Computed values

Q: What does HSE06 give for the lead zinc telluride PbZn4Te5 [I-4m2]?
A: The theoretical band gap E_g is 1.38 eV.

Task: estimate the r2SCAN result for the silver copper antimonide AgCu2Sb4 [R-3m].
Answer: volume per atom 22.5 Å³ per atom

Q: What does r2SCAN give for Hf3ZrIn2C2 [P-6m2]?
A: The volume per atom is 17.7 Å³ per atom.

Q: What does r2SCAN give for Cs2CoF5 [P4/mmm]?
A: The magnetization M is 0.00 μB per atom.

Q: What does r2SCAN give for PdNi2InSb [P3m1]?
A: The heat of formation is -0.25 eV atom⁻¹.

Task: estimate the PET-MAD-S 1.6 (machine-learned potential) result for MoS3 [Pbcn] (remark: doubtful: it relaxed to a cell whose proportions differ from the given one's by over 8%).
Answer: volume per atom 22.0 Å³ per atom

Task: estimate the r2SCAN result for Ta2LaSi2C [P4/mmm].
Answer: heat of formation -0.68 eV atom⁻¹

Q: What does LDA give for the molybdenum tantalum sulfide MoTaS4 [P-6m2]?
A: The DOS within ~0.2 eV of E_F is 0.403 states/eV per atom.

Q: What does PBEsol give for intermetallic W2NiPt [P4/mmm]?
A: The DOS within ~0.4 eV of E_F is 0.829 states/eV per atom and the relative energy E_rel (reference: Pmmm ordering) is 2.961 meV per atom.

Task: estimate the r2SCAN+rVV10 result for C2H6Cl5TaTe [Cmc21].
Answer: heat of formation -0.75 eV atom⁻¹

Q: What does mBEEF give for intermetallic TiNi4Cu5 [P4/mmm] (at the lattice parameters of TiNi4Al5) (remark: doubtful: the cells may be in different spin or electronic states, so their differences needn't come from the stated change)?
A: The magnetization M is 0.28 μB per atom.

Task: estimate the PET-OMat-S (machine-learned potential) result for Y2Ru3Au [R-3m].
Answer: elastic stiffness c44 61.23 GPa, Poisson's ratio from the Hill-averaged bulk and shear moduli 0.361, polycrystalline longitudinal sound velocity 4.587 km/s, polycrystalline shear wave velocity 2.136 km/s and Debye temperature derived from elastic moduli 270.9 K

Q: What does PBEsol give for Ag4Bi [C2/m]?
A: The theoretical band gap E_g is 0.00 eV.

Q: What does PET-OMat-S (machine-learned potential) give for the zirconium niobium vanadium germanide ZrNbV2Ge2 [P4mm]?
A: The bulk elastic modulus is 160 GPa.

Q: What does PBEsol give for anatase TiO2 [I41/amd] (-3% biaxial strain in the (001) plane)?
A: The volume per atom is 11.2 Å³ per atom.
Experimentally, unstrained TiO2 (I41/amd) has a volume of 11.37 Å³/atom (298 K, diffraction).

Q: What does r2SCAN give for the indium vanadium oxide InVO4 [Cmcm] (biaxially strained by +1% in the (001) plane)?
A: The elastic strain energy is 1.539 meV per atom and the mean in-plane stress σ_∥ (positive = tensile) is 1.817 GPa.